Computed values

ordered MgSe0.5Te0.5 in P4/mmm, No. 123 was studied in PET-MAD-S 1.6 (machine-learned potential), where its frequency of the lowest Γ-point optical mode (negative values denote imaginary frequencies) equals -47.86 1/cm.
Within DFT (PBEsol), Sc3SiC in Pm-3m, No. 221 is found to have a volume of 16.8 Å³/atom.
Within r2SCAN meta-GGA, CsCl-type cesium iodide (under an applied pressure of 0.5 GPa) (remark: without LO-TO splitting) is found to have a top zone-centre optical mode of 64 1/cm. Measurements on CsI (Pm-3m) at ambient pressure find a highest zone-centre phonon of 63.71 cm⁻¹ (measured phonon dispersion).
Within r2SCAN meta-GGA, AgCu2Sn4 in R-3m (remark: doubtful) is found to have a mean density of states in a window of roughly ±0.2 eV centred on EF of 0.397 states/eV per atom.
AlRu2Sc2 in Immm, No. 71 (+1.6% isotropic strain within the (001) plane) was studied in HSE06 hybrid DFT, where its mean density of states in a window of roughly ±0.2 eV centred on EF equals 0.426 states/eV per atom, its E(ε) − E(0) equals 7.675 meV per atom and its ⟨σ∥⟩ (tension positive) equals 4.237 GPa.
GaAgC4P2N2 in Cmm2, No. 35 was studied in r2SCAN meta-GGA, where its directional harmonic mean hole mass ⟨1/mh*⟩⁻¹ equals 2.019 m0.
Within BEEF-vdW, V2PtS4Se2 in C2/m, No. 12 is found to have a mean density of states in a window of roughly ±0.2 eV centred on EF of 0.226 states/eV per atom.
Within DFT (PBEsol), B4N2AsP in Pm (at 1.5 GPa) is found to have a volume of 8.9 Å³/atom.